Calculated properties

Ti3InN4 (space group Pm-3m) was studied in WC, where its density of states within about 0.2 eV of the Fermi level equals 0.464 states/eV per atom.
HfN (space group Fm-3m) (on the lattice of NbN) was studied in PBEsol, where its density of states within about 0.2 eV of the Fermi level equals 0.273 states/eV per atom.
Si2CGe (space group Pmn21, orthorhombic) was studied in PET-MAD-S 1.6 (machine-learned potential), where its volume equals 15 Å³/atom.
Ga2PSb (space group R3m, rhombohedral) was studied in PBEsol, where its theoretical band gap equals 0.0 eV.
HfZrN2 (space group P-6m2, hexagonal) was studied in PBE, where its lattice constant a equals 3.174 Å, its lattice constant c equals 5.471 Å, its density equals 10.36 g/cm³, its mean distance to the nearest neighbour equals 2.281 Å, its shortest distance from N to its first shell of neighbours equals 2.275 Å and its longest distance from N to its first shell of neighbours equals 2.298 Å.
Within PBE+U, V2Cr2TlO10 (space group C2/m) is found to have a net magnetic moment of 0.2 μB/atom.
Fe3GaB (space group Pm-3m) (on the lattice of Fe3GaN) was studied in PBEsol, where its largest spin moment on one atom equals 1.415 μB.
Ag4CuInSn2 (space group Pm, monoclinic) (-1% biaxial strain in the (010) plane) was studied in PBE, where its theoretical band gap equals 0.0 eV.
Within r2SCAN+D3(BJ), 3R-WS2 (-2.25% biaxial strain in the (0001) plane) is found to have a hole mass (harmonic mean over directions) of 0.745 m_e, an energy relative to the unstrained cell of 18.52 meV/atom and a mean in-plane stress, positive in tension of -7.593 GPa. As measured, WS2 (single layer, P63/mmc) has a hole mass of 0.4 m_e (monolayer, film, 110 K, ARPES).
Within PBEsol, AlSb (space group F-43m) (+1.5% biaxial strain in the (001) plane) is found to have an energy relative to the unstrained cell of 3.286 meV/atom and a mean in-plane stress, positive in tension of 1.156 GPa.
Within RPBE, La2BiAlO6 (space group P4/mmm, tetragonal) (remark: doubtful: it includes the strain energy of another functional's geometry) is found to have a formation energy of -2.1 eV/atom.
Within r²SCAN, HgTiPt2 (space group Fm-3m) is found to have a formation energy of -0.5 eV/atom.
Within r²SCAN, HfMo2N3 (space group P63/mmc, hexagonal) (+1% biaxial strain in the (11-20) plane) is found to have a volume of 11 Å³/atom.
Within PBEsol, Au6CSi2 (space group P-62m, hexagonal) (at 12 GPa) is found to have a density of states within about 0.2 eV of the Fermi level of 0.406 states/eV per atom.
NbCSi (space group Fdd2, orthorhombic) (at 1.5 GPa) was studied in PBE, where its volume equals 12 Å³/atom.
Within PBE, CuAu-I-type Ga2AsSb (-1% uniaxial strain along [001]) is found to have an energy relative to the unstrained cell of 0.532 meV/atom and a uniaxial stress, positive in tension of -0.606 GPa.
Within PBE, In2GaAl2Sb5 (space group Imm2) is found to have a volume of 33 Å³/atom.
Within r²SCAN, WMo3N4 (space group C2/m, monoclinic) (-1.2% biaxial strain in the (100) plane) is found to have a volume of 10 Å³/atom.
HfGe2SiO8 (space group Pmmm) (+1.5% uniaxial strain along [001]) was studied in SevenNet-0 (machine-learned potential), where its volume equals 10 Å³/atom.
Within PBEsol, NaLaHf2O6 (space group I-42m, tetragonal) is found to have a density of 7.814 g/cm³, a mean distance to the nearest neighbour of 2.155 Å, a lattice constant a of 5.633 Å, a lattice constant c of 8.236 Å and a mean distance from the La site to its 4 nearest neighbours of 2.431 Å.
Within HSE06, cubic perovskite LaAlO3 (-1.5% uniaxial strain along [111]) is found to have a theoretical smallest direct gap of 4.957 eV. Measurements on unstrained LaAlO3 (perovskite, R-3c) find a band gap of 5.6 eV.
In3Al2P2Sb3 (space group Imm2, orthorhombic) was studied in PET-OMat-S (machine-learned potential), where its lowest optical phonon at the zone centre (negative if imaginary) equals 35.82 cm⁻¹.
Within PBE, NaO (space group Immm) is found to have a theoretical band gap of 1.9 eV.
sinoite (Si2N2O) (at 20 GPa) was studied in PBEsol, where its longest distance from O to its first shell of neighbours equals 1.619 Å and its change in volume equals -17.23 %.
GeSiO4 (space group I-4) (-1% uniaxial strain along [100]) was studied in PBE, where its lattice constant c equals 7.540 Å, its density equals 2.887 g/cm³, its mean distance to the nearest neighbour equals 1.656 Å, its shortest distance from Ge to its first shell of neighbours equals 1.755 Å, its longest distance from Ge to its first shell of neighbours equals 1.756 Å and its mean transverse strain equals 0.052 %.
Within LDA, TiNbSi2 (space group Pmmm) is found to have a lowest optical phonon at the zone centre (negative if imaginary) of -73.10 cm⁻¹.
RhCo3Si4 (space group R3, rhombohedral) (+2.4% biaxial strain in the (0001) plane) was studied in HSEsol, where its theoretical band gap equals 0.0 eV.
MnFeNi6 (space group P4/mmm, tetragonal) (+0.5% biaxial strain in the (100) plane) was studied in PBEsol, where its volume equals 11 Å³/atom.
Al2SbAs (space group Ima2, orthorhombic) was studied in PET-OMAD-S+D3(BJ) (machine-learned potential), where its formation energy equals -0.2 eV/atom.
LiAlPtSn (space group F-43m, cubic) (on the lattice of LiMgPtSn) was studied in MACE-MPA-0 (machine-learned potential), where its shear modulus (Hill average) equals 2.35 GPa, its Young's modulus (Hill average) equals 6.98 GPa, its elastic constant C11 equals 83.57 GPa, its elastic constant C12 equals 71.98 GPa, its elastic constant C44 equals 1.15 GPa and its Poisson's ratio (Hill average) equals 0.485.
A nanosheet of VBr3 (+1.5% biaxial strain in its plane) was studied in PBEsol, where its net magnetic moment equals 0.5 μB/atom.
Within PBE, a nanosheet of Cd2SeS is found to have an ionization energy of 5.1 eV.